DFT results

1. Fe2CoGe (space group P4/mmm): r²SCAN volume 12 Å³ per atom
2. Li2AgIn (space group F-43m): r²SCAN volume 18 Å³ per atom [experiment: volume = 17.74 Å³/atom (diffraction)]
3. Hf2CCl2 (space group P-3m1): r2SCAN+rVV10 volume 18 Å³ per atom
4. RuZn5 (space group Immm, No. 71): r²SCAN volume 14 Å³ per atom
5. Ca3Mg (space group Cmcm, No. 63): r²SCAN volume 38 Å³ per atom
6. Cs2CuF4 (space group I4/mmm, No. 139): r²SCAN volume 24 Å³ per atom
7. CaInTe2 (space group P4/mmm, No. 123): r2SCAN+rVV10 volume 31 Å³ per atom
8. CrTi3S8 (space group R-3m, No. 166): r2SCAN+rVV10 volume 19 Å³ per atom
9. Sc2FeZn3 (space group R-3m, No. 166): r²SCAN volume 16 Å³ per atom
10. La2Ga3Ge2 (space group C2/m, No. 12): r²SCAN volume 23 Å³ per atom
11. Fe3Co4 (space group R-3m, No. 166): r²SCAN volume 11 Å³ per atom
12. NaTbF4 (space group I4_1/amd, No. 141): r²SCAN volume 13 Å³ per atom
13. GdErH2Br4 (space group P-6m2, No. 187): r2SCAN+rVV10 volume 22 Å³ per atom
14. C16H14N2OS (space group P21): r2SCAN+rVV10 volume 10 Å³ per atom
15. TaAgAu2 (space group P4/mmm, No. 123): r²SCAN volume 17 Å³ per atom
16. C9H16N2O6 (space group Cc): r2SCAN+rVV10 volume 8 Å³ per atom